First-principles data

[LAK] YNiSb (space group F-43m): V/N = 22.1 Å3/atom; vs experiment: volume = 20.96 Å³/atom (diffraction)
[revTPSS] rhombohedral TiF₃: net magnetization = 0.25 Bohr magnetons per atom